MgSeO4 (space group Cmcm) by G₀W₀@r2SCAN -> calculated band gap by G0W0 6.81 eV
Sr₂SnO₄ (space group #138) by G₀W₀@r2SCAN -> calculated band gap by G0W0 5.32 eV [lab value: Sr2SnO4 (Cmce): optical gap = 4.6 eV (roughly, at an unstated temperature, by optical absorption)]